Co4AsP3SeS3 (R3)
functional: GGA-PBEsol
bulk modulus K: 167 GPa

orthorhombic BaPtAu4 intermetallic (Cmmm), pressure: 4 GPa
functional: LDA
electronic DOS in a window of about ±0.2 eV centered on the Fermi energy: 0.267 states/eV per atom

InGaS3 (Cmc21), -0.75% biaxial strain in the (010) plane
functional: r²SCAN+rVV10
calculated electronic band gap: 2.4 eV
observed: unstrained InGaS3 (P61): band gap = 2.73 eV (imaging spectroscopic ellipsometry)

monoclinic Ga4SiO8 (C2/m), +3% biaxial strain parallel to (001)
functional: r²SCAN+D4
calculated lowest direct bandgap: 2.970 eV

monoclinic TlPS2Se2 (C2)
functional: GGA-PBEsol
remark: doubtful
me*: 0.19 m0

tetragonal RhSn2 intermetallic (I4/mcm), +2% biaxial strain parallel to (001)
functional: HISS
calculated electronic band gap: 0.0 eV
observed: unstrained RhSn2 (C16, I4/mcm): band gap = 0 eV (a metal, no gap)

rhombohedral yttrium carbide YC6 (R-3m)
functional: r²SCAN+SOC
electronic DOS in a window of about ±0.2 eV centered on the Fermi energy: 0.213 states/eV per atom

hexagonal hafnium tantalum aluminum carbide HfTaAlC (P-6m2)
functional: HSE
remark: doubtful: it includes the strain energy of another functional's geometry
E_f: -0.7 eV/atom

monoclinic La3Tl3S3TeSe2 (Cm), applied [100]–[010] shear of +3.6%
functional: GGA-PBEsol
lowest Γ-point phonon frequency excluding acoustic modes (imaginary reported as negative): 32.07 cm⁻¹
average high-frequency dielectric constant: 8.091
polarization-averaged long-wavelength refractive index: 2.844

tetragonal Y4LiZn intermetallic (P4/mmm)
functional: HSE
electronic DOS in a window of about ±0.2 eV centered on the Fermi energy: 0.777 states/eV per atom
Hill-averaged shear modulus GH: 30.69 GPa
Young's modulus E in the Hill approximation: 74.21 GPa
second-order elastic constant C11: 80.67 GPa
second-order elastic constant C12: 26.21 GPa
second-order elastic constant C13: 24.62 GPa

Sc2TiSiC (P4/mmm)
functional: r²SCAN
electronic DOS in a window of about ±0.2 eV centered on the Fermi energy: 0.630 states/eV per atom

rhombohedral calcium rhenium fluoride CaReF6 (R-3), -2% biaxial strain parallel to (11-20)
functional: HSEsol
calculated electronic band gap: 3.9 eV